α-FePO4 (P3121): theory against experiment

Density. In the lab it is 3.05 g/cm³ (α) and 3.02 g/cm³ (α, trigonal). Calculations give 2.86 g/cm³ with HSE06 and 2.77 g/cm³ with PBE.

Formation energy. Experiment gives -1267 kJ/mol, or -2.189 eV/atom (formation enthalpy, α, 298 K). Calculations give -2.146 eV/atom with HSE06 and -1.829 eV/atom with PBE.

Volume. Experiment gives 13.73 Å³/atom (diffraction), 13.94 Å³/atom (diffraction), 13.62 Å³/atom (173 K, diffraction) and 13.66 Å³/atom (293 K, diffraction). Calculations give 14.6 Å³/atom with HSE06 and 15.06 Å³/atom with PBE.